First-principles data

MgZn2Al2 (I4/mmm) by DFT (r2SCAN) => atomic volume 17.5 A^3/atom
ordered GaTe0.5Se0.5 (Pnma) by PBEsol+D3 => atomic volume 26.6 A^3/atom
La6NSe3S2 (C2/m) by DFT (LDA) => near-Fermi-level density of states (DOS, window half-width ≈ 0.4 eV) 0.384 states/eV per atom
Ru4CuAl5 (P4/mmm) by DFT (LDA) => near-Fermi-level density of states (DOS, window half-width ≈ 0.2 eV) 0.567 states/eV per atom
Sc3MoO6 (R-3), La_Sc, 1 out of 12 by DFT (r2SCAN) => energy of substitution 1.05 eV
Sn2GeCl8 (P21/c) by BEEF-vdW (remark: doubtful: it includes the strain energy of another functional's geometry) => enthalpy of formation -0.96 eV atom⁻¹
TlAg3Al2F10 (Pmm2) by rev-vdW-DF2 => enthalpy of formation -2.31 eV atom⁻¹
α-PbO2-type titania, K on the Ti site, 1 in 8 by DFT-PBEsol (remark: doubtful) => theoretical largest energy gap near the Fermi level 1.801 eV; vs observed: TiO2 (Pbcn): optical gap 3.18 eV (nanostructure, roughly, taken as an indirect gap, at an unstated temperature, by EELS and diffuse reflectance, on a nanocrystalline powder)